Compound & Space group & Case & Method & Remark & Result & measured \\
\hline
NaBaCdBi & #216 & - & DFT (PBEsol) & - & electron effective mass 0.14 m_e & - \\
PdCu$_{2}$Si & #119 & - & PET-OMat-S (machine-learned potential) & - & energy relative to the I4/mmm structure -0.58 meV/atom & - \\
Hf$_{4}$AuHgC$_{2}$ & #187 & - & DFT (PBEsol) & - & volume 16.4 Å³/atom & - \\
Rb2TiWN4 & I-4 & - & HISS+SOC & - & calculated smallest direct gap 3.341 eV; hole mass (harmonic mean over directions) 0.667 m_e & - \\
HfTi$_{2}$Cr$_{2}$N$_{5}$ & #160 & -3.6% biaxial strain in the (10-10) plane & DFT (r2SCAN) & - & magnetic moment 0.45 μB/atom & - \\
AgAl$_{5}$ & #123 & - & EAM (force field) & - & volume 16.6 Å³/atom & - \\
PbSeS & #10 & - & MACE-MPA-0 (machine-learned potential) & - & volume 30.2 Å³/atom & - \\
BaAu2 & P6/mmm & - & PBEsol+SOC & - & density of states within about 0.2 eV of the Fermi level 0.329 states/eV per atom & - \\
Ge3SeTe2 & P3m1 & - & DFT (r2SCAN) & - & formation energy -0.07 eV/atom & - \\
Ba2LaRuO6 & R-3 & +1.6% uniaxial strain along [1-100] & DFT (r2SCAN) & - & largest spin moment on one atom 2.099 μB; energy relative to the unstrained cell 0.902 meV/atom; uniaxial stress, positive in tension 1.623 GPa & unstrained Ba2LaRuO6 (P-1): ordered moment 1.96 μB (powder, for Ru, neutron diffraction) \\
Cd$_{3}$Zn$_{5}$S$_{6}$Te$_{2}$ & #156 & - & r2SCAN+D3(BJ)-ATM & - & hole mass (harmonic mean over directions) 0.338 m_e & - \\
D019 WCo$_{3}$ & #194 & +1.6% biaxial strain in the (10-10) plane, other dimensions held & DFT (PBEsol) & - & mean distance to the nearest neighbour 2.481 Å; shortest distance from Co to its first shell of neighbours 2.464 Å; longest distance from Co to its first shell of neighbours 2.639 Å & - \\
TaIr$_{2}$Co & #38 & on the lattice of MoIr2Co & DFT (r2SCAN) & - & bulk modulus 352 GPa & - \\
carbon diselenide & #136 & at 1.5 GPa & r2SCAN0 & - & calculated smallest direct gap 3.303 eV & - \\
HfV$_{2}$C & #63 & - & MACE-MPA-0 (machine-learned potential) & - & bulk modulus 169 GPa & - \\
BaSrRhPb & #160 & - & DFT-LDA & - & density of states within about 0.2 eV of the Fermi level 0.971 states/eV per atom & - \\
Ti$_{2}$Mn$_{2}$Pd$_{2}$AlGe & #115 & - & hybrid DFT (HSE06) & - & density of states within about 0.2 eV of the Fermi level 0.313 states/eV per atom & - \\
TiMo$_{3}$Se$_{2}$Te$_{6}$ & #156 & on the lattice of ZrMo3Se2Te6 & r2SCAN+rVV10 & - & density of states within about 0.4 eV of the Fermi level 0.231 states/eV per atom & - \\
kaliochalcite (KH$_{3}$Cu$_{2}$S$_{2}$O$_{10}$) & - & - & revTPSS & - & largest spin moment on one atom 0.673 μB & - \\
Ni8PdAu3 & P-6m2 & - & LAK & doubtful: it includes the strain energy of another functional's geometry & formation energy 0.24 eV/atom & - \\
Nb$_{4}$Al$_{3}$ & #139 & -1.5% biaxial strain in the (001) plane & PET-OMat-S (machine-learned potential) & - & volume 17.4 Å³/atom & - \\
Hg$_{2}$ZnTe$_{3}$ & #139 & - & DFT (PBEsol) & - & volume 25.7 Å³/atom & - \\
Au4InGaAl2S8 & Amm2 & - & hybrid DFT (HSE06) & - & volume 21.7 Å³/atom & - \\
silver tetracyanoborate & #215 & at 3 GPa & hybrid DFT (HSE06) & - & calculated smallest direct gap 6.012 eV & - \\
BaPt$_{3}$Cu$_{2}$ & #191 & -1.2% uniaxial strain along [0001] & hybrid DFT (HSE06) & - & density of states within about 0.2 eV of the Fermi level 0.218 states/eV per atom; energy relative to the unstrained cell 1.406 meV/atom; uniaxial stress, positive in tension -2.182 GPa & - \\
K$_{2}$ZrTiO$_{6}$ & #8 & +1.6% uniaxial strain along [100] & DFT (r2SCAN) & - & calculated smallest direct gap 2.814 eV & - \\
Zr4NiPdP2 & Pm & - & PET-OMat-S (machine-learned potential) & - & volume 17.5 Å³/atom & - \\
C$_{6}$H$_{2}$B$_{2}$Cl$_{2}$Se$_{4}$ & #2 & -3% biaxial strain in the (001) plane & BEEF-vdW & doubtful & hole mass (harmonic mean over directions) 2.217 m_e & - \\
La3Al4Ge2 & C2/m & - & r2SCAN+SOC & - & formation energy -0.71 eV/atom & - \\
Mn$_{2}$Ir$_{4}$GaAl & #123 & - & rVV10 & - & calculated band gap 0.00 eV & - \\
MnCo & Pm-3m & - & MEAM (force field) & - & volume 11.4 Å³/atom & - \\
Pb3HfMn2O9 & P-3m1 & - & LDA+U & - & magnetic moment 0.00 μB/atom & - \\